First-principles data

crystal; symmetry; case; theory; result; experiment
orthorhombic indium monosulfide; Pnnm; -; PBEsol; "a-axis lattice constant 4.383 Å; lattice parameter b 10.68 Å; lattice parameter c 3.949 Å; calculated density 5.279 g cm⁻³; average nearest-neighbor distance 2.516 Å; average nearest-neighbor distance around In (CN = 4) 2.609 Å"; a = 4.451, b = 10.65, c = 3.946 Å (orthorhombic, single crystal, 275 K, single-crystal X-ray diffraction, on the paper's own axes), density 5.18 g/cm³
β′-MoO3; P21/c; -; r2SCAN; "a-axis lattice constant 7.190 Å; lattice parameter b 7.620 Å; lattice parameter c 10.53 Å"; a = 7.425 Å (neutron powder diffraction, on the paper's own axes)
ordered Ge0.5Si0.5O2; I4_1md; antimony atom occupying a germanium lattice site, 1 out of 6; PBEsol; "a-axis lattice constant 6.170 Å; lattice parameter c 5.663 Å; average bond length at the dopant site (6 nearest neighbors) 2.032 Å; ΔV/V (per-atom volumes) 4.049 %"; -
Ru3Pt intermetallic; P-6m2; silver atom occupying a ruthenium lattice site (site 3 of 4), 16.7% Ag doping, -1% biaxial strain in the (0001) plane; PBEsol; "a-axis lattice constant 2.680 Å; lattice parameter c 17.95 Å; average bond length at the dopant site (12 nearest neighbors) 2.772 Å; ΔV/V (per-atom volumes) 2.756 %"; -
In2TeSe; R3m; -; PBE+D3(BJ); "a-axis lattice constant 4.187 Å; lattice parameter c 25.39 Å; calculated density 5.638 g cm⁻³; average nearest-neighbor distance 2.756 Å; mean interlayer spacing ⟨d⟩ 8.463 Å"; -
Ruddlesden–Popper Sr3Ti2O7; I4/mmm; N substituting for O (site 3 of 3), 7.14% N; PBE; "a-axis lattice constant 3.939 Å; lattice parameter c 20.58 Å; average bond length at the dopant site (2 nearest neighbors) 2.030 Å; ΔV/V (per-atom volumes) 0.734 %"; -
In2Mg3SiO8; P1; bromine atom occupying an oxygen lattice site (site 3 of 8), 1 out of 16; r2SCAN; "a-axis lattice constant 3.652 Å; lattice parameter b 5.909 Å; lattice parameter c 8.526 Å; average bond length at the dopant site (2 nearest neighbors) 2.425 Å; ΔV/V (per-atom volumes) 12.11 %"; -
barium sodium sulfide (BaNa2S2); P-3m1; -; PBEsol; "a-axis lattice constant 4.546 Å; lattice parameter c 7.395 Å"; -